Calculated properties

When wurtzite magnesium selenide is calculated with r2SCAN (remark: without LO-TO splitting), the top zone-centre optical mode is 300 cm⁻¹.

When Ba2RuRhGe2 [P-4m2] is calculated with PET-MAD-S 1.6 (machine-learned potential) (remark: without LO-TO splitting), the top zone-centre optical mode is 241 cm⁻¹.

When CdHgSe$_2$ [I$\bar{4}$2d, no. 122] is calculated with r2SCAN (remark: without LO-TO splitting), the top zone-centre optical mode is 185 cm⁻¹.

When Rb$_2$NbMnF$_6$ [Fm$\bar{3}$m, no. 225] is calculated with PBEsol (remark: without LO-TO splitting), the top zone-centre optical mode is 452 cm⁻¹.

We ran PBEsol on GaBAs$_2$ [P3m1, no. 156] (remark: without LO-TO splitting) and found that its top zone-centre optical mode is 628 cm⁻¹.

When Au2AgCoIn2 [P-4m2] is calculated with PBEsol (remark: not the ground state; without LO-TO splitting), the top zone-centre optical mode is 175 cm⁻¹.

We ran r2SCAN on Ti$_2$NiAg [P4mm, no. 99] (remark: without LO-TO splitting) and found that its top zone-centre optical mode is 309 cm⁻¹.

We ran rVV10 on Ga$_2$AlB$_2$N$_5$ [Imm2, no. 44] (at 2 GPa) (remark: without LO-TO splitting) and found that its top zone-centre optical mode is 974 cm⁻¹.

We ran PET-OMAD-S (machine-learned potential) on MgAl$_2$Se$_4$ [I$\bar{4}$2m, no. 121] (remark: without LO-TO splitting) and found that its top zone-centre optical mode is 406 cm⁻¹.

When Pb2ZnSn2S5 [R-3m] is calculated with PET-OMat-S (machine-learned potential) (remark: without LO-TO splitting), the top zone-centre optical mode is 237 cm⁻¹.

When Hf$_4$SbC$_2$As [P$\bar{6}$m2, no. 187] is calculated with PBEsol (remark: without LO-TO splitting), the top zone-centre optical mode is 567 cm⁻¹.

We ran r2SCAN+rVV10 on HgCdTe$_2$ [P3m1, no. 156] (at the lattice parameters of PbCdTe$_2$) (remark: without LO-TO splitting) and found that its top zone-centre optical mode is 151 cm⁻¹.

In the lab, CdP2 (P43212) shows a highest zone-centre phonon of 465.7 cm⁻¹ (single crystal, infrared reflectance). We ran PBEsol on CdP2 [Pna21] (remark: without LO-TO splitting) and found that its top zone-centre optical mode is 460 cm⁻¹.

When In$_4$S$_5$Te [C2/m, no. 12] is calculated with PBEsol (remark: without LO-TO splitting), the top zone-centre optical mode is 325 cm⁻¹.

When GaPSSe$_3$ [P1, no. 1] is calculated with r2SCAN (remark: without LO-TO splitting), the top zone-centre optical mode is 507 cm⁻¹.

When Pb$_2$Hg$_2$ZnS$_5$ [I$\bar{4}$m2, no. 119] (at the lattice parameters of Cd$_2$Hg$_2$ZnS$_5$) is calculated with r2SCAN (remark: without LO-TO splitting), the top zone-centre optical mode is 357 cm⁻¹.